First-principles data

| crystal | symmetry | system | expt. | method | remark | result |
|---|---|---|---|---|---|---|
| hafnium titanate | I4_1md | - | - | r2SCAN meta-GGA | doubtful: two programs disagree under PBEsol; without LO-TO splitting | maximum zone-center phonon frequency (no LO-TO splitting) 813 cm^-1 |
| GaZnHf2 | P4/mmm | - | - | rev-vdW-DF2 | doubtful: it includes the strain energy of another functional's geometry | ΔHf -0.31 eV atom⁻¹ |
| ZnTlAlSeTe3 | P1 | - | - | HSE06 hybrid DFT | - | calculated density 5.741 g/cm^3; average nearest-neighbour interatomic distance 2.566 Å; a-axis length 5.957 Å; lattice parameter b 5.964 Å; unit-cell edge length c 7.427 Å; ⟨dNN⟩ (Tl site, 4-fold coordination) 2.820 Å |
| SrLi2O2 | P-3m1 | - | - | DFT (PBEsol) | - | calculated density 3.753 g/cm^3; average nearest-neighbour interatomic distance 2.033 Å; a-axis length 3.483 Å; unit-cell edge length c 5.622 Å; ⟨dNN⟩ (Li site, 7-fold coordination) 2.192 Å |
| AlGaN2 | R3m | biaxially strained by +1% in the (0001) plane | - | B3LYP | - | computed minimum vertical band gap 4.383 eV |
| Ag2ZnCl4 | I-42m | - | - | r2SCAN meta-GGA | without LO-TO splitting | maximum zone-center phonon frequency (no LO-TO splitting) 286 cm^-1 |
| TlMgRbF4 | I4mm | - | - | DFT (PBEsol) | - | θD from the mean sound velocity 224.9 K |
| Nb7Ge | Pm-3 | - | - | HSE06 hybrid DFT | without LO-TO splitting | maximum zone-center phonon frequency (no LO-TO splitting) 272 cm^-1 |
| SrHOI | P63mc | - | - | DFT-LDA | without LO-TO splitting | maximum zone-center phonon frequency (no LO-TO splitting) 3537 cm^-1 |
| InZnHf2 | P4/mmm | - | - | r2SCAN meta-GGA | doubtful: two programs disagree under PBEsol | ρλ product along [001] 20.19 10⁻¹⁶ Ω m² |
| Mg2ZnCaO4 | Pmm2 | - | - | r2SCAN meta-GGA | - | average nearest-neighbor distance around Zn (CN = 6) 2.211 Å |
| InCd2CuSe4 | Cm | biaxially strained by +2% in the (010) plane | - | r2SCAN+rVV10 | - | volume per atom 26.8 A^3/atom |
| InZr4AgC2 | P-6m2 | - | - | r2SCAN+rVV10 | - | DOS within ~0.2 eV of EF 0.607 states/eV per atom |
| lanthanum dibromide | R3m | biaxially strained by +1.2% in the (0001) plane | - | DFT-LDA | - | average Fermi velocity 1.031 10⁵ m/s |
| TiO3 | P6_3/mmc | - | - | MACE-MPA-0 (machine-learned potential) | - | volume per atom 13.9 A^3/atom |
| CuAgLi | P3m1 | - | - | DFT-LDA | - | ΔHf 0.01 eV atom⁻¹ |
| In6PSb2As3 | C2 | - | - | r2SCAN meta-GGA | - | volume per atom 30.1 A^3/atom |
| L12 trinickel silicide | - | -1% strain applied along the [110] axis | - | PET-OMAD-S (machine-learned potential) | - | lowest optical phonon frequency at Γ (imaginary shown as negative) 205.3 cm^-1 |
| CaCuC2 | Amm2 | - | - | MACE-MPA-0 (machine-learned potential) | - | bulk modulus B0 78 GPa |
| SnCoMn2 | F-43m | -1.2% strain applied along the [111] axis | - | r2SCAN meta-GGA | - | DOS within ~0.2 eV of EF 0.252 states/eV per atom; average Fermi velocity 6.957 10⁵ m/s; spin polarisation in the vicinity of the Fermi level 29.73 %; highest spin magnetic moment among all atomic sites 3.909 μ_B; elastic strain energy 1.356 meV/atom; longitudinal stress in uniaxial tension (+) or compression (−) -2.526 GPa |
| Pb2ScLiO6 | R3 | - | - | SevenNet-l3i5 (machine-learned potential) | - | volume per atom 13.0 A^3/atom |
| CuCrO2 | Cmcm | at 6 GPa | CuCrO2 (R-3m) at ambient pressure: ordered moment = 2.8 μB (single crystal, for Cr, 5 K, neutron diffraction) | r2SCAN meta-GGA | - | highest phonon frequency at q = 0 for the cell used in the calculation 771.4 cm^-1; highest spin magnetic moment among all atomic sites 2.519 μ_B |
| AgYSSe | P2_1 | - | - | PET-MAD-S 1.6 (machine-learned potential) | without LO-TO splitting | maximum zone-center phonon frequency (no LO-TO splitting) 288 cm^-1 |
| ZnLaGe | P6/mmm | - | - | MACE-MPA-0 (machine-learned potential) | - | volume per atom 24.1 A^3/atom |
| Zr3Sn | Cmcm | - | - | r2SCAN meta-GGA | - | calculated density 7.309 g/cm^3; average nearest-neighbour interatomic distance 3.033 Å; a-axis length 6.114 Å; lattice parameter b 11.31 Å; unit-cell edge length c 5.155 Å; ⟨dNN⟩ (Zr site, 12-fold coordination) 3.167 Å |
| AuCaSb | Amm2 | - | AuCaSb (P63/mmc): volume = 23.85 Å³/atom (diffraction) | DFT-LDA | - | volume per atom 24.5 A^3/atom |
| CdKSbBrCl5 | P1 | - | - | PET-MAD-S 1.6+D3(BJ) (machine-learned potential) | - | ΔHf -1.43 eV atom⁻¹ |
| ZnPd2MgCa | I-4m2 | - | - | DFT (PBEsol) | - | volume per atom 19.1 A^3/atom |
| face-centered cubic platinum | - | +3% strain applied along the [001] axis | unstrained Pt (Fm-3m): volume = 15.09 Å³/atom (diffraction) | GFN1-xTB (tight binding) | - | volume per atom 17.3 A^3/atom |
| ZrSe2Cl2 | C2/m | - | - | vdW-DF3-opt1 | - | harmonic mean of the directional hole effective masses 0.928 mₑ |
| InZnAg2 | Cmmm | - | - | r2SCAN meta-GGA | - | ΔHf 0.04 eV atom⁻¹ |
| AuCo2Si2 | P4/mbm | - | - | DFT (PBEsol) | - | volume per atom 12.0 A^3/atom |